DFT results

formula & symmetry & method & shear modulus [GPa] & Young's modulus [GPa] & Poisson ratio & density [g/cm³] & hydrostatic bulk modulus [GPa] & universal anisotropy index & experimental value \\
\hline
Pd5ZnSe & P4/mmm & DFT-r2SCAN & 52.0 & 140 & 0.35 & 10.3 & 152 & 0.51 & - \\
FeCoPd4 & P4/mmm, no. 123 & DFT-r2SCAN & 65.4 & 174 & 0.33 & 10.7 & 174 & 0.94 & - \\
Pr7Ni3 & P63mc & DFT-r2SCAN & 10.5 & 29.2 & 0.40 & 6.96 & 46.7 & 0.55 & - \\
Sr3Pt7Al2 & R-3m, no. 166 & DFT-r2SCAN & 55.8 & 146 & 0.31 & 12.1 & 126 & 0.21 & - \\
Sb2AsTe & R-3m, no. 166 & r2SCAN+rVV10 & 15.3 & 42.6 & 0.39 & 6.77 & 65.5 & 13 & - \\
BiCoO3 & Pnma, no. 62 & r2SCAN+U & 68.7 & 181 & 0.32 & 8.90 & 164 & 0.21 & - \\
La5InGa4 & P4/mmm, no. 123 & DFT-r2SCAN & 27.2 & 70.0 & 0.29 & 6.54 & 55.3 & 1.6 & - \\
CeCoAl & C2/m, no. 12 & DFT-r2SCAN & 47.0 & 120 & 0.27 & 6.79 & 82.9 & 2.3 & - \\
V3Fe2Ga2 & R-3m, no. 166 & DFT-r2SCAN & 71.2 & 180 & 0.26 & 7.44 & 128 & 2.2 & - \\
Sr2GdSbO6 & P21/c & DFT-r2SCAN & 73.0 & 187 & 0.28 & 6.37 & 142 & 0.18 & Sr2GdSbO6 (tetragonal): density = 6.42 g/cm³ \\
Li2MnF5 & C2/c, no. 15 & r2SCAN+U & 27.5 & 71.0 & 0.29 & 3.24 & 55.4 & 0.52 & - \\
ScAg8Zn2 & C2/m, no. 12 & DFT-r2SCAN & 29.4 & 80.6 & 0.37 & 9.26 & 103 & 2.8 & - \\
K2NiF4-type Rb2ZnF4 & - & DFT-r2SCAN & 19.7 & 51.7 & 0.31 & 4.44 & 46.3 & 0.83 & - \\
YTaN2 & R-3m, no. 166 & DFT-r2SCAN & 151 & 378 & 0.25 & 10.2 & 253 & 0.48 & - \\
Y3RhPd2InSn2 & Amm2 & DFT-r2SCAN & 41.4 & 110 & 0.32 & 8.04 & 104 & 0.91 & - \\
SrZrSe3 & Pnma, no. 62 & r2SCAN+rVV10 & 29.5 & 74.6 & 0.26 & 5.36 & 51.7 & 0.69 & - \\
Ca2PtSi3 & P6/mmm, no. 191 & DFT-r2SCAN & 54.5 & 134 & 0.23 & 4.83 & 73.3 & 0.85 & - \\
WRhPd & Cmcm & DFT-r2SCAN & 116 & 305 & 0.32 & 15 & 282 & 0.26 & - \\
CoGeTe & Pbca, no. 61 & DFT-r2SCAN & 87.0 & 207 & 0.19 & 8.08 & 111 & 0.10 & - \\
MgRhCu2 & P4/mmm, no. 123 & DFT-r2SCAN & 52.1 & 139 & 0.33 & 7.98 & 140 & 2.5 & - \\
MnAgAu2 & P4/mmm & DFT-r2SCAN & 23.0 & 64.9 & 0.41 & 13.6 & 120 & 22 & - \\
monoclinic GaTe & C2/m & r2SCAN+rVV10 & 14.9 & 37.0 & 0.24 & 5.38 & 19.5 & 2.8 & density = 5.44 g/cm³ (monoclinic), bulk modulus = 36.1 GPa (high-pressure diffraction) \\
Y2Ni3RhGa4 & P-4m2, no. 115 & DFT-r2SCAN & 39.2 & 107 & 0.36 & 7.48 & 127 & 0.59 & - \\
CaIn2O4 & Cmcm, no. 63 & DFT-r2SCAN & 70.7 & 184 & 0.30 & 6.26 & 153 & 0.39 & - \\